Computed values

Task: estimate the r2SCAN meta-GGA result for Fe3B4 (Immm).
Answer: average volume per atom 7.7 Å³ per atom

Task: estimate the r2SCAN meta-GGA result for K2Hg2O4 (Cmmm).
Answer: E_form -0.80 eV per atom

Q: What does r2SCAN meta-GGA give for the (110) facet of Ti2BaTe4 (C2/m)?
A: The specific surface energy is 0.29 J/m².

Q: What does r2SCAN meta-GGA give for AlGe (Cmcm)?
A: The E_form is 0.02 eV per atom.

Q: What does r2SCAN+U give for TiScO3 (R-3)?
A: The E_form is -3.51 eV per atom.

Task: estimate the r2SCAN meta-GGA result for BaCu3Ga5 (P6/mmm).
Answer: E_form -0.25 eV per atom

Q: What does r2SCAN+rVV10 give for Ti3ScSb4 (R-3m)?
A: The density ρ is 6.54 g/cm^3, the formation energy with respect to competing phases is 80 meV per atom, the cohesive energy per atom is 4.40 eV per atom and the total density of states (TDOS) at EF is 0.66 per eV per atom.

Task: estimate the r2SCAN+U result for TiNi2BaO6 (P-1).
Answer: calculated band gap 0.43 eV

Q: What does diffusion Monte Carlo on cohesion (with LDA's fixed nodes) give for magnesium heptaboride (MgB7) (Imma)?
A: The DMC cohesive energy is 5.60 eV per atom.

Q: What does r2SCAN+rVV10 give for Sc2Te2Se (P-1)?
A: The density ρ is 5.07 g/cm^3, the formation energy with respect to competing phases is 15 meV per atom and the cohesive energy per atom is 4.83 eV per atom.

Q: What does HSE06 hybrid DFT give for ZnCO3·5H2O (P1)?
A: The calculated minimum direct energy gap is 6.22 eV.

Q: What does r2SCAN, Reuss's bound at 300 K give for cubic OsBaO3?
A: The Reuss bulk modulus KR at room temperature (r2SCAN) is 184.0 GPa.

Q: What does r2SCAN meta-GGA give for BaV3NS4 (C2/m)?
A: The average volume per atom is 19.0 Å³ per atom.

Q: What does r2SCAN meta-GGA give for PdMn3P4 (P21/m)?
A: The E_form is -0.50 eV per atom.

Task: estimate the r2SCANh result for TiP2TeSe5 (Cc).
Answer: average volume per atom 30.9 Å³ per atom

Task: estimate the r2SCAN meta-GGA result for BaGeIrO6 (P-31c).
Answer: density ρ 6.30 g/cm^3, formation energy with respect to competing phases 22 meV per atom and cohesive energy per atom 5.05 eV per atom

Q: What does DFT (PBEsol) give for MnFe3Al8 (P42/mnm) (remark: the magnetic order is undecided)?
A: The magnetic moment per atom is 0.00 μB per atom.

Q: What does r2SCAN meta-GGA give for the (101) surface of orthorhombic CoSe2 (Pnnm)?
A: The specific surface energy is 0.45 J/m².

Task: estimate the OFR2 result for FeCo (P4/mmm).
Answer: average volume per atom 11.0 Å³ per atom
Experiment gives FeCo (Pm-3m) a volume of 11.66 Å³/atom (diffraction).

Task: estimate the r2SCAN+rVV10 result for CdRbAs (Pnma).
Answer: shear modulus 24 GPa and modulus of elasticity in tension 60 GPa

Q: What does r2SCAN+rVV10 give for Cu3LaSb2 (P21/m)?
A: The average volume per atom is 20.5 Å³ per atom.

Q: What does r2SCAN+rVV10 give for Sb2SiTe5 (P-3)?
A: The magnetic moment per atom is 0.00 μB per atom.

Q: What does HSE06 hybrid DFT give for SnAlGaMgAs4 (I-4)?
A: The calculated band gap is 1.36 eV.

Q: What does HSE06 hybrid DFT give for Al6TaV3O16 (P-1)?
A: The average volume per atom is 9.3 Å³ per atom.